Calculated properties

According to r2SCAN, Ca2CuZn2N3 [C2/m] (no spin) has a mass density of 4.14 g/cm3 and an E_coh of 3.66 eV atom⁻¹.
At the r²SCAN+rVV10 level, monoclinic Bi2TaTi [C2/m, #12] shows a mass density of 11.95 g/cm3, a signed distance to the hull of all other phases (positive above) of 44 meV/atom, an E_coh of 4.70 eV atom⁻¹ and an electronic DOS g(E_F) of 0.54 per eV per atom.
According to r2SCAN, hexagonal Ta [P6/mmm, #191] has an E_form of 0.11 eV atom⁻¹.
Measurements on F3Sc (Pm-3m) find a volume of 16.15 Å³/atom (300 K, diffraction). At the r2SCAN level, hexagonal F3Sc [P6_322, #182] shows a mean atomic volume of 13.6 Å³ per atom.
At the r²SCAN+U level, monoclinic Cs2FeNiO4 [C2, #5] shows an incompressibility of 65 GPa.
According to r2SCAN, orthorhombic B2CoMn4Si [Amm2, #38] has a mass density of 6.60 g/cm3, a signed distance to the hull of all other phases (positive above) of 120 meV/atom, an E_coh of 4.64 eV atom⁻¹ and an electronic DOS g(E_F) of 0.45 per eV per atom.
At the r2SCAN level, orthorhombic CaMoNa2O4 [Pmn2_1, #31] shows a net spin moment of 0.00 μB per atom.
At the r2SCAN level, rhombohedral Na2O6OsSn [R3, #146] shows a mean atomic volume of 12.9 Å³ per atom.